Computed values

crystal & symmetry & system & measured & functional & remark & result \\
\hline
MgPt3 & Pm-3m & (111) surface, 6.8 Å film & - & r2SCAN & - & average nearest-neighbor distance 2.735 Å; film thickness (nucleus to nucleus) 4.807 Å; minimum distance between any two atoms 2.717 Å \\
monoclinic ferric arsenate & - & Ni at the Fe position, 1 in every 8 substituted & - & HSEsol & not the ground state & computed gap between the highest occupied and lowest unoccupied levels 1.883 eV; highest spin moment of any atom 4.089 Bohr magnetons \\
double perovskite Ca2CoTeO6 & - & - & ordered moment 2.37 μB (for Co, at 2.2 K, by neutron diffraction, on a powder) & PBEsol+SOC & - & highest spin moment of any atom 2.548 Bohr magnetons; magnitude of the largest atomic orbital magnetic moment 0.175 Bohr magnetons \\
Li1 Mg1 Pt1 Sb1(1 1 0) surface & #216 & film thickness 6.9 Å & - & HSE06 & - & work function Φ 2.4 eV \\